Cd₂SeTe (No. 5); DFT (r2SCAN); calculated energy gap 0.96 eV
AlCuIr (No. 12); DFT (r2SCAN); calculated energy gap 0.00 eV
Co₃Mn₃Sn₂ (No. 99), +2.25% [100] uniaxial strain; DFT (PBEsol) (remark: not the ground state); calculated energy gap 0.00 eV
SrPbCl4 (R-3m); HSE06@PBE; calculated energy gap 5.24 eV
AlAs₂In (No. 31); RPBE+D3; calculated energy gap 0.61 eV
ZnGa₂S₄ (zinc thiogallate) (No. 40); DFT (PBEsol); calculated energy gap 1.32 eV
AsGa₈P₇ (No. 146), (0001) in-plane biaxial strain of -2%; HSE06@PBE; calculated energy gap 0.78 eV
ZrSn2SiO8 (C2/m); GW (G₀W₀@PBE); calculated energy gap 3.72 eV
AlGa₂InO₆ (No. 146), -0.75% [11̄00] uniaxial strain; PBE+D3(BJ); calculated energy gap 2.90 eV
GaAlO3 (R-3), at 8 GPa; PBE0@PBE; calculated energy gap 6.63 eV; vs expt.: GaAlO3 (alloy, R-3c): band gap 6.45 eV (film, XPS energy-loss onset)
AlInP₂ (No. 115); B3PW91; calculated energy gap 2.79 eV; vs expt.: In0.5Al0.5P (zincblende random alloy, F-43m): smallest direct gap 2.6 eV (film, low-temperature optical absorption)
wurtzite indium(III) antimonide, P = 0.5 GPa; PBE0 (remark: doubtful: the run may have ended in a false, metastable or unconverged electronic or spin state); calculated energy gap 0.59 eV; vs expt.: InSb (cubic, F-43m) at ambient pressure: band gap 0.18 eV (300 K)
Bi₂FeO₆Sn (No. 146); DFT (PBEsol); calculated energy gap 0.00 eV
GaN₂Sc (No. 166); PW91; calculated energy gap 1.48 eV
CoRuSi₄ (No. 123), P = 8 GPa; PW91; calculated energy gap 0.00 eV
AuPbO2 (P63/mmc), +0.8% uniaxial strain along [0001]; DFT (PBE); calculated energy gap 0.00 eV